Within r2SCAN+rVV10, Si2Te(100) (I-42m) is found to have an E_surf of 0.6 J m⁻².
Within r²SCAN, Pd3Ca2Li(11-23) (R-3m) is found to have an E_vac − EF of 3.2 eV.
tetragonal LaC2 (I4/mmm) was studied in r²SCAN, where its theoretical band gap Eg equals 0.0 eV. Measurements on it find a band gap of 0 eV (a metal, no gap).
Zn7CaSr16P16 (P1) was studied in HSEsol, where its formation energy from the elements equals -1.1 eV per atom.
Within r²SCAN, CuNd3Ge3(20-1) (C2/m) (remark: on (20−1), C next to Nd, H to Ge and Nd) is found to have a ΔE‡_diss(CH4*, r²SCAN) of 1.28 eV, an activation barrier Ea for dissociative adsorption of CH4(g) calculated with the r2SCAN functional of 1.123 eV and a DFT-r2SCAN transition-state energy for bond cleavage in CH4 of 1.12 eV.
MoHf7O16 (P1) was studied in HSE, where its theoretical band gap Eg equals 3.1 eV.
PbSb2O6-type CaSb2O6(0001) (P-31m) was studied in r²SCAN, where its ionization energy equals 5.7 eV.
Mo2Cs3Cl9 (P63/mmc) was studied in r2SCAN+U+rVV10, where its net magnetization equals 0.0 Bohr magnetons per atom.
anti-Th3P4-type La4Sb3(321) was studied in r²SCAN, where its E_surf equals 0.9 J m⁻².
RhCuTe4(001) (P21/c) was studied in r²SCAN, where its E_vac − EF equals 4.7 eV.
Cr3Si4(112) (I4/mmm) (spin-paired calculation) was studied in GGA-PBEsol, where its E_vac − EF equals 4.3 eV.
Within r2SCAN+rVV10, zinc-blende AlP (F-43m) is found to have a theoretical min. direct gap of 3.92 eV. When it is measured, the smallest direct gap is 3.6 eV (298 K, at zone centre).
Cd2Zn2Te3Se (C2) was studied in r2SCANh, where its theoretical min. direct gap equals 1.83 eV, its mass per unit volume equals 5.66 g/cm³ and its E_hull (compound itself excluded from the hull) equals 27 meV atom⁻¹.
NaLaPb2 (P4/mmm) was studied in r²SCAN, where its mass per unit volume equals 8.06 g/cm³, its E_hull (compound itself excluded from the hull) equals -12 meV atom⁻¹, its crystal binding energy relative to isolated atoms equals 3.22 eV per atom and its electronic density of states at the Fermi level N(EF) equals 0.39 per eV per atom.
Within r²SCAN, MgSnO3 (R32) is found to have a formation energy from the elements of -2.3 eV per atom.
Within r2SCAN+D4, SbTe2Se6 (C2/m) is found to have a formation energy from the elements of 0.0 eV per atom.